Calculated properties

Crystal, Space group, System, Theory, Calculated Eg (direct) [eV], lab value
LuTaO4, "P2/c, no. 13", "ε_[010] = +0.8%, uniaxial", DD-RSH-CAM, 7.452, -
Mg4SSe2Te, "P-4m2, no. 115", "ε_[110] = -1.6%, uniaxial", HSE06, 2.981, -
ordered Mg0.6Zn0.4O, "I4/mmm, no. 139", +3.6% shear deformation between [001] and [100], LDA, 3.393, -
ilmenite-type ZnGeO3, R-3, -, HSEsol, 4.507, -
SrMg3SnN4, "Cm, no. 8", +1.5% (001) biaxial strain, r2SCAN+rVV10, 1.437, -
CdSb2, "I4122, no. 98", -, HSE12s, 0.819, -
ordered Sn0.6Ge0.4S2, "P-3m1, no. 164", "(0001) plane strained biaxially by -2.4%, remaining dimensions unchanged", DSH, 2.142, -
InAl2NAs2, "Imm2, no. 44", keeping the InAl2NP2 lattice, MVS, 1.332, -
PtTeF2, "P21/m, no. 11", -, SCAN+rVV10, 1.623, -
Sr2CdAsSb, "Cmc21, no. 36", +1.5% (010) biaxial strain, DD-r2SCANH, 1.060, -
scheelite-type ScVO4, -, -, HSE06, 4.117, "ScVO4 (I41/amd): optical gap 3.49 eV (77 K, lowest band of the luminescence excitation spectrum)"
Cd3Hg2Se5, I-4m2, -, mBJ, 0.991, -